First-principles data

1. CoAl (Pm-3m), fixed TiCo cell: optB86b-vdW elastic stiffness coefficient c44 96.35 GPa, largest local spin magnetic moment μ_spin 0.000 Bohr magnetons, Hill-averaged Poisson ratio 0.212, longitudinal acoustic velocity (polycrystalline average) 6.082 km s⁻¹, transverse acoustic velocity vT in polycrystalline form 3.677 km s⁻¹, Debye temperature ΘD from the average sound velocity 516.4 K; vs lab value: unstrained CoAl (Pm-3m): Debye temperature 630 K (calorimetric, adiabatic low-temperature calorimetry)
2. ordered Cd0.5Hg0.5Te (P-4m2): PBEsol (remark: doubtful) elastic stiffness coefficient c44 17.89 GPa, Hill-averaged Poisson ratio 0.364, longitudinal acoustic velocity (polycrystalline average) 2.918 km s⁻¹, transverse acoustic velocity vT in polycrystalline form 1.349 km s⁻¹, Debye temperature ΘD from the average sound velocity 139.1 K
3. magnesium silicon nitride (R3m): MACE-MPA-0 (machine-learned potential) elastic stiffness coefficient c44 37.80 GPa, Hill-averaged Poisson ratio 0.309, longitudinal acoustic velocity (polycrystalline average) 8.612 km s⁻¹, transverse acoustic velocity vT in polycrystalline form 4.527 km s⁻¹, Debye temperature ΘD from the average sound velocity 676.1 K; vs lab value: MgSiN2 (Pna21): Poisson's ratio 0.246 (powder), longitudinal speed of sound 10.33 km/s (polycrystal), transverse speed of sound 5.99 km/s (polycrystal), Debye temperature 900 K (polycrystal, from elastic constants)
4. Ba2ScVN4 (P4mm): PET-OMAD-S (machine-learned potential) elastic stiffness coefficient c44 33.47 GPa
5. tantalum phosphide (P-6m2): PET-OMat-S (machine-learned potential) elastic stiffness coefficient c44 192.2 GPa, Hill-averaged Poisson ratio 0.238, longitudinal acoustic velocity (polycrystalline average) 5.739 km s⁻¹, transverse acoustic velocity vT in polycrystalline form 3.365 km s⁻¹, Debye temperature ΘD from the average sound velocity 441.3 K
6. ZnBi2O6 (P42/mnm): SevenNet-l3i5 (machine-learned potential) elastic stiffness coefficient c44 42.76 GPa, Hill-averaged Poisson ratio 0.318
7. AlGa5N6 (R3): GFN1-xTB (tight binding) elastic stiffness coefficient c44 41.72 GPa, Hill-averaged Poisson ratio 0.274, HV (empirical estimate) 7.853 GPa, longitudinal acoustic velocity (polycrystalline average) 5.806 km s⁻¹, transverse acoustic velocity vT in polycrystalline form 3.241 km s⁻¹, Debye temperature ΘD from the average sound velocity 458.7 K
8. In2TeSe (R3m): LDA (remark: doubtful) elastic stiffness coefficient c44 9.82 GPa, Hill-averaged Poisson ratio 0.282
9. AgMo3 (Pm-3m): LDA elastic stiffness coefficient c44 167.7 GPa, Hill-averaged Poisson ratio 0.331, longitudinal acoustic velocity (polycrystalline average) 6.012 km s⁻¹, transverse acoustic velocity vT in polycrystalline form 3.019 km s⁻¹, Debye temperature ΘD from the average sound velocity 407.7 K
10. Al10WNb (P312): MACE-MPA-0 (machine-learned potential) elastic stiffness coefficient c44 80.01 GPa, Hill-averaged Poisson ratio 0.266, longitudinal acoustic velocity (polycrystalline average) 7.120 km s⁻¹, transverse acoustic velocity vT in polycrystalline form 4.022 km s⁻¹, Debye temperature ΘD from the average sound velocity 535.0 K
11. Al2Hf5C3 (R-3m): PET-OMAD-S (machine-learned potential) elastic stiffness coefficient c44 97.52 GPa
12. SnMg2Se3 (P-3m1): SevenNet-0 (machine-learned potential) elastic stiffness coefficient c44 29.97 GPa, Hill-averaged Poisson ratio 0.294, longitudinal acoustic velocity (polycrystalline average) 4.363 km s⁻¹, transverse acoustic velocity vT in polycrystalline form 2.355 km s⁻¹, Debye temperature ΘD from the average sound velocity 273.5 K
13. InGa5P4 (R3m): SevenNet-0 (machine-learned potential) elastic stiffness coefficient c44 19.08 GPa, Hill-averaged Poisson ratio 0.335, longitudinal acoustic velocity (polycrystalline average) 4.381 km s⁻¹, transverse acoustic velocity vT in polycrystalline form 2.182 km s⁻¹, Debye temperature ΘD from the average sound velocity 259.4 K
14. AlBaSi (P-6m2): PET-MAD-S 1.6 (machine-learned potential) elastic stiffness coefficient c44 36.56 GPa, Hill-averaged Poisson ratio 0.205, longitudinal acoustic velocity (polycrystalline average) 5.345 km s⁻¹, transverse acoustic velocity vT in polycrystalline form 3.254 km s⁻¹, Debye temperature ΘD from the average sound velocity 353.8 K
15. IrFe2OsTa4 (R-3m): PET-OMat-S (machine-learned potential) elastic stiffness coefficient c44 46.69 GPa
16. NbAl5 (R-3c): PET-OMat-S (machine-learned potential) elastic stiffness coefficient c44 88.27 GPa
17. CdPd (P-6m2): CHGNet 0.3.0 (machine-learned potential) elastic stiffness coefficient c44 15.76 GPa, Hill-averaged Poisson ratio 0.432, longitudinal acoustic velocity (polycrystalline average) 3.531 km s⁻¹, transverse acoustic velocity vT in polycrystalline form 1.225 km s⁻¹, Debye temperature ΘD from the average sound velocity 158.4 K
18. zirconium diselenide (P-3m1): PBE+D3(BJ) elastic stiffness coefficient c44 15.35 GPa, Hill-averaged Poisson ratio 0.200
19. Al4Co (R-3m): EAM (force field) (remark: doubtful: it relaxed to a cell whose proportions differ from the given one's by over 8%) elastic stiffness coefficient c44 32.44 GPa, Hill-averaged Poisson ratio 0.306, longitudinal acoustic velocity (polycrystalline average) 5.928 km s⁻¹, transverse acoustic velocity vT in polycrystalline form 3.131 km s⁻¹, Debye temperature ΘD from the average sound velocity 418.2 K
20. NbTiS4 (P-4m2): MACE-MPA-0 (machine-learned potential) elastic stiffness coefficient c44 2.11 GPa
21. CdAg (Pm-3m): PBEsol elastic stiffness coefficient c44 58.15 GPa, Hill-averaged Poisson ratio 0.405
22. YHg (Pm-3m): PBEsol elastic stiffness coefficient c44 39.15 GPa, Hill-averaged Poisson ratio 0.334, longitudinal acoustic velocity (polycrystalline average) 3.372 km s⁻¹, transverse acoustic velocity vT in polycrystalline form 1.685 km s⁻¹, Debye temperature ΘD from the average sound velocity 193.4 K
23. ordered ScIn0.5Al0.5O3 (P-6m2): MACE-MPA-0 (machine-learned potential) elastic stiffness coefficient c44 82.87 GPa, Hill-averaged Poisson ratio 0.329, longitudinal acoustic velocity (polycrystalline average) 7.418 km s⁻¹, transverse acoustic velocity vT in polycrystalline form 3.749 km s⁻¹, Debye temperature ΘD from the average sound velocity 545.6 K
24. Mo2W2TaC5 (P3m1), P3m1 configuration, 7% heteroatomic pairs: PET-MAD-S 1.6 (machine-learned potential) elastic stiffness coefficient c44 173.7 GPa, highest Gamma-point phonon wavenumber of the calculated cell 832.3 1/cm, configurational energy relative to the ordered P3m1 structure containing 20% unlike pairs -1.009 meV atom⁻¹